According to PBE+D3(BJ), a 2D form of 3R-TaS$_2$ (number of layers: 2) has a work function of 5.9 eV. Experiment gives TaS2 (P63/mmc) a work function of 5.6 eV.

According to DFT-PBEsol, Sc2InGaO6 [R3] has an electron band mass of 0.38 m₀.

At the revTPSS level, a substitutional gallium impurity at the zinc site (Ga$_\text{Zn}$) in gahnite (Al$_2$ZnO$_4$) (25% Ga-doped) shows a theoretical largest energy gap near the Fermi level of 3.422 eV and a theoretical energy gap between occupied and unoccupied states of 0.000 eV.

According to HSE06@PBE, wurtzite ZnSe(10-10) (13.8 Å slab) has an electron affinity χ of 3.7 eV. In experiments on ZnSe (cubic, F-43m), the electron affinity is 4.09 eV.

According to DFT (LDA), α-cristobalite SiO$_2$ has a cell parameter a of 4.958 Å and a unit-cell parameter c of 6.882 Å. In the lab, SiO2 (P41212) shows a = 4.96, c = 6.94 Å (α-cristobalite).

According to DFT-PBEsol, ordered K$_{0.5}$Na$_{0.5}$H(110) [P4/mmm] (12.8 Å slab) has an electron affinity χ of 1.1 eV.

According to DFT-PBE, rutile-type RuO$_2$(001) (6.2 Å slab) has a work function of 4.5 eV. Experimentally, RuO2 (P42/mnm) has a work function of 4.9 eV.

According to MACE-MPA-0 (machine-learned potential), Co$_2$Ir [P-3m1] has a V/N of 12 Å³/atom.

At the DFT-PBEsol level, a substitutional tantalum impurity at the tungsten site (Ta$_\text{W}$) in ReWO$_6$ [P4/mmm] (1 out of 4) shows a cell parameter a of 5.374 Å, a unit-cell parameter c of 3.797 Å, an average bond length at the dopant site (6 nearest neighbors) of 1.951 Å and a lattice volume change on a per-atom basis of 0.948 %.

According to PBE+D3(BJ), GaCuBr$_4$ [P2/m] has an average layer spacing d$_{avg}$ of 6.097 Å.

At the PET-MAD-S 1.6+D3(BJ) (machine-learned potential) level, ZrCl$_4$ [P2/c] shows a formation enthalpy of -2.2 eV atom⁻¹. When it is measured, the formation enthalpy is -980.52 kJ/mol (polycrystal, 298.15 K, chlorination calorimetry).

At the HSE06@PBE level, ordered Mg$_{0.5}$Cd$_{0.5}$S(11-20) [P3m1] (4.0 Å slab) shows a theoretical E$_g$^dir of 3.982 eV.